DFT results

| compound | symmetry | system | theory | remark | maximum zone-center phonon frequency (no LO-TO splitting) [cm^-1] | measured |
|---|---|---|---|---|---|---|
| tetragonal AlIrRuTi | P4mm, no. 99 | external pressure of 9 GPa | PET-OMat-S+D3(BJ) (machine-learned potential) | without LO-TO splitting | 440 | - |
| Mg2PBr | - | isolated sheet | PET-OMAD-S (machine-learned potential) | without LO-TO splitting | 420 | - |
| monoclinic CoPtB2 | P21/m, no. 11 | - | PET-OMat-S (machine-learned potential) | without LO-TO splitting | 765 | - |
| tetragonal Ca6CAs2Te | P4/mmm, no. 123 | - | MACE-MPA-0 (machine-learned potential) | without LO-TO splitting | 310 | - |
| orthorhombic NbPb2BiO6 | Pmm2, no. 25 | - | MACE-MPA-0 (machine-learned potential) | without LO-TO splitting | 813 | - |
| β-tin Si | - | -2.4% strain applied along the [110] axis | DFT-r2SCAN | without LO-TO splitting | 348 | unstrained Si (diamond cubic, Fd-3m): highest zone-centre phonon 520 cm⁻¹ (single crystal, micro-Raman) |
| β-GaS | - | - | PET-MAD-S 1.6+D3(BJ) (machine-learned potential) | without LO-TO splitting | 366 | highest zone-centre phonon 360 cm⁻¹ (hexagonal layered, 300 K, Raman spectroscopy) |
| rhombohedral Zn5MgTe6 | R3, no. 146 | - | MACE-MPA-0 (machine-learned potential) | without LO-TO splitting | 239 | - |